formula, symmetry, system, method, V/N [Å³ per atom], lab value
MgCdZn4O6, P3m1, -, MACE-MPA-0 (machine-learned potential), 13.1, -
fluorite hafnium dihydride, -, -, r2SCAN, 8.6, HfH2 (I4/mmm): volume 8.77 Å³/atom (diffraction)
ZB gallium arsenide, -, -, PBE, 23.8, volume 22.59 Å³/atom (diffraction)
LuYAl2O6 (lutetium yttrium aluminum oxide), Pmma, Pmma order with 67% unlike pairs, PBEsol, 10.0, -
delta1-molybdenum mononitride, -, -, PBE, 10.2, MoN (P63mc): volume 10.01 Å³/atom (diffraction)
Bi2Se2ICl, Pmn21, -, PBE+D3(BJ), 29.9, -
CSiO4, F-43m, -, r2SCAN, 13.3, -
TiBi2S6 (titanium bismuth sulfide), Fdd2, +1.5% biaxial strain in the (001) plane, PBE, 36.7, -